r2SCAN meta-GGA predicts that Sr2LaWO6 in C2/m (-1% biaxial strain in the (001) plane) has a volume of 14.9 Å³ per atom. HSE06 hybrid DFT predicts that ZrV2S in Cmcm has a density of states within about 0.2 eV of the Fermi level of 0.375 states/eV per atom, a shear modulus (Hill average) of 117.3 GPa, a Young's modulus (Hill average) of 290.6 GPa, a Poisson's ratio (Hill average) of 0.239, a longitudinal speed of sound in a polycrystal of 7.284 km/s and a transverse speed of sound in a polycrystal of 4.266 km/s. DFT-LDA predicts that Mn2O3 in R-3 (-3% biaxial strain in the (0001) plane) has a largest spin moment on one atom of 4.908 μB. When unstrained Mn2O3 (Pbca) is measured, the ordered moment is 4.2 μB (for Mn, 2 K, neutron powder diffraction). PBEsol+DMFT gives Mn$_3$Co$_3$Ni$_2$ in Immm a largest lasting moment of a d shell in the paramagnet of 3.146 μB and a largest instantaneous moment of a d shell of 3.402 μB. WC predicts that cassiterite (SnO$_2$) (+1.5% isotropic strain within the (100) plane) (remark: doubtful: the gap is so narrow that the bands may be inverted) has a mean electron effective mass of 0.16 electron masses. Experimentally, unstrained SnO2 (P42/mnm) has an electron mass of 0.3 m_e (density-of-states). PBEsol+DMFT predicts that C$_{14}$H$_{20}$CuF$_{12}$N$_2$O$_2$ in P2/c (under 1.5 GPa) has a largest lasting moment of a d shell in the paramagnet of 0.760 μB and a largest instantaneous moment of a d shell of 0.889 μB. r2SCAN meta-GGA predicts that CuSnNS in R-3m has a density of states within about 0.2 eV of the Fermi level of 0.257 states/eV per atom. OFR2 predicts that TaCo2 in Fd-3m (spins ferromagnetic) has a calculated band gap of 0.00 eV.